As₂LiSn₂ [R3̄m, No. 166] by DFT (r2SCAN) → resistivity ρ at 300 K 83 μΩ·cm
GePa [Fm3̄m, No. 225] by DFT (r2SCAN) → resistivity ρ at 300 K 19 μΩ·cm
AuBaGe [P6̄m2, No. 187] by DFT (r2SCAN) → resistivity ρ at 300 K 68 μΩ·cm
BBeTa [P6₃/mmc, No. 194] by DFT-PBEsol → resistivity ρ at 300 K 10 μΩ·cm
HLi₂ [P3̄m1, No. 164] by DFT-PBEsol → resistivity ρ at 300 K 15 μΩ·cm
LaY [P6₃/mmc, No. 194] by DFT-PBEsol → resistivity ρ at 300 K 69 μΩ·cm
AlGeSc [Cmcm, No. 63] by DFT-PBEsol → resistivity ρ at 300 K 21 μΩ·cm
MoBeB [P63/mmc] by DFT (r2SCAN) → resistivity ρ at 300 K 10 μΩ·cm
LuPtRuSc [F4̄3m, No. 216] by DFT-PBEsol → resistivity ρ at 300 K 4 μΩ·cm
1T-Te₂Ti [P3̄m1, No. 164] by DFT-PBEsol → resistivity ρ at 300 K 42 μΩ·cm; vs measured: resistivity 439 μΩ cm (single crystal, 295 K)
Ag₂Th [P6/mmm, No. 191] by DFT (r2SCAN) → resistivity ρ at 300 K 21 μΩ·cm
VW [P4/nmm, No. 129] by DFT (r2SCAN) → resistivity ρ at 300 K 9 μΩ·cm
Li2AuIn [F-43m] by DFT (r2SCAN) → resistivity ρ at 300 K 9 μΩ·cm
SrIn2 [Imma] by DFT (r2SCAN) → resistivity ρ at 300 K 41 μΩ·cm
AcPd₃ [Pm3̄m, No. 221] by DFT-PBEsol → resistivity ρ at 300 K 7 μΩ·cm
RhPd3Be4 [Im-3m] by DFT (r2SCAN) → resistivity ρ at 300 K 4 μΩ·cm